Calculated properties

With PET-OMat-S+D3(BJ) (machine-learned potential), we obtain for GaNaTe₂ (#140) an E_f of -0.60 eV per atom.

Calculations on a free-standing 2D crystal of ordered W₀.₅Mo₀.₅Se₂ with HSE06 hybrid DFT yield a VBM depth below vacuum of 5.64 eV.

Calculations on Zn₂Hg₂S₃Se (#156) with PET-OMat-S (machine-learned potential) yield an elastic tensor component C44 of 20.14 GPa, a Poisson's ratio from the Hill-averaged bulk and shear moduli of 0.324, a longitudinal wave velocity of the polycrystalline aggregate of 3.706 km/s, a polycrystalline transverse sound velocity of 1.893 km/s and an elastic Debye temperature θD of 217.9 K.

With MACE-MPA-0 (machine-learned potential), we obtain for In2SeS (Pmn21) (remark: without LO-TO splitting) an ω_max(Γ) of 283 cm⁻¹.

With DFT (PBE), we obtain for Ca₂F₃Cl (#160) a calculated direct band gap of 5.924 eV.

Calculations on beta′-AgZn (Pm-3m) with WC yield a density of states within about 0.2 eV of the Fermi energy of 0.243 states/eV per atom and a mean Fermi velocity ⟨vF⟩ of 14.65 10⁵ m/s.

With GW (G₀W₀@PBE), we obtain for Al₂InScN₄ (#156) a calculated band-gap energy of 2.62 eV.

Calculations on rutile NbO₂ with DFT (PBEsol) yield a B0 of 254 GPa. Experimentally, NbO2 (phase not stated) has a bulk modulus of 236 GPa (298 K, adiabatic).

With DFT (PBE), we obtain for GeSi2N4 (Cc) (-1% biaxial strain in the (010) plane) a strain-induced change in total energy of 3.498 meV/atom and a mean biaxial stress (tension positive) of -4.928 GPa.

With GFN1-xTB (tight binding), we obtain for wurtzite InN (#186) (biaxial ε∥ = +1.5%, (0001) plane) a lowest optical-branch frequency at the BZ center (negative for an imaginary mode) of 67.52 cm⁻¹.

Calculations on Ni₂YSi₂ (#139) (at 4 gigapascals) with PW91 yield an atomic volume of 14.7 A^3/atom. Measurements on Ni2YSi2 (I4/mmm) at ambient pressure find a volume of 14.97 Å³/atom (diffraction).

Calculations on Ta₄AsBr (#99) with DFT (PBE) yield a density of states within about 0.2 eV of the Fermi energy of 0.677 states/eV per atom.

Calculations on BAl2AsSb2 (P3m1) with MS2 yield an E_f of -0.02 eV per atom.

With PW91, we obtain for In (#225) an atomic volume of 27.5 A^3/atom. When In (I4/mmm) is measured, the volume is 26.02 Å³/atom (diffraction).

With PET-MAD-S 1.6 (machine-learned potential), we obtain for Al₃Ga₂Sc₃N₈ (#156) (remark: without LO-TO splitting) an ω_max(Γ) of 789 cm⁻¹.

With DFT (PBE), we obtain for IrRh₄Fe₅ (#83) a magnetic moment per atom of 2.13 μB per atom.

With MS2, we obtain for Si₃P₄ (#227) an E_f of 0.00 eV per atom.

With PET-OMat-S (machine-learned potential), we obtain for AlCu₂ScO₄ (#12) an atomic volume of 11.6 A^3/atom.

Calculations on Cs2VPbCl6 (Fm-3m) with HSE06 hybrid DFT yield a maximum local spin moment of 2.642 Bohr magnetons.

With DFT-LDA, we obtain for GeSi₂C₃ (#156) a density of states within about 0.2 eV of the Fermi energy of 0.234 states/eV per atom.

With DFT (PBEsol), we obtain for KLaTi2O6 (P4/mmm) (-1.2% biaxial strain in the (001) plane) a low-frequency dielectric constant of 194.1.

Calculations on trigonal Te (under uniaxial strain of +3% in the [11̄00] direction) with r2SCAN+D3(BJ) yield a strain-induced change in total energy of 1.182 meV/atom and a σ (uniaxial, tension positive) of 0.500 GPa.

With optB88-vdW, we obtain for SnZnAs₂ (#115) an atomic volume of 26.8 A^3/atom. Measurements on SnZnAs2 (I-42d) find a volume of 25.04 Å³/atom (diffraction).

Calculations on M'-YTaO4 (P2/c) with HSE06@PBE yield a calculated direct band gap of 6.333 eV. As measured, YTaO4 (C2/c) has an optical gap of 5.0 eV (single crystal, absorption edge from Tauc plots of polarized transmittance).

With DFT (PBE), we obtain for MnP-type VAs (biaxially strained by +3% in the (010) plane, cell otherwise fixed) a density of states within about 0.2 eV of the Fermi energy of 0.684 states/eV per atom, a strain-induced change in total energy of 27.72 meV/atom and a mean biaxial stress (tension positive) of 8.925 GPa.

Calculations on La8Te (P-62m) (+4.5% biaxial strain in the (11-20) plane) with DFT (PBEsol) yield an atomic volume of 35.5 A^3/atom.

With r2SCAN meta-GGA, we obtain for WVN2 (Pmm2) a density of states within about 0.2 eV of the Fermi energy of 0.476 states/eV per atom and a mean Fermi velocity ⟨vF⟩ of 4.031 10⁵ m/s.

Calculations on Ta₂YLaO₈ (#3) with SevenNet-l3i5 (machine-learned potential) yield a modulus of rigidity (Hill average) of 57.93 GPa, an isotropic Young's modulus in the Voigt–Reuss–Hill (VRH) scheme of 150.2 GPa, a Poisson's ratio from the Hill-averaged bulk and shear moduli of 0.296, a longitudinal wave velocity of the polycrystalline aggregate of 5.196 km/s, a polycrystalline transverse sound velocity of 2.795 km/s and an elastic Debye temperature θD of 391.2 K.

With PET-MAD-S 1.6 (machine-learned potential), we obtain for HgLa₄ZnSe₈ (#82) an E_f of -1.75 eV per atom.

With r2SCAN meta-GGA, we obtain for ordered W₀.₇₅Mo₀.₂₅O₃ (#107) (at 2 gigapascals) a relative volume change of -1.300 %.

With revTPSS, we obtain for ordered Sn₀.₅Ge₀.₅ (#194) (remark: doubtful: it relaxed to a cell whose proportions differ from the given one's by over 8%) a DOS at EF of 0.521 states/eV per atom, a mean Fermi velocity ⟨vF⟩ of 10.79 10⁵ m/s and a ΔE relative to C2/m of 65.82 meV/atom.

With DFT (PBE), we obtain for ordered NiSe₀.₅S₀.₅ (#187) ([11̄00]–[0001] shear strain: +3.6%) a mean nearest-neighbour distance of 2.385 Å, a shortest bond length from S to its first coordination sphere of 2.352 Å and a distance from sulfur to the furthest atom in its first coordination sphere of 2.500 Å.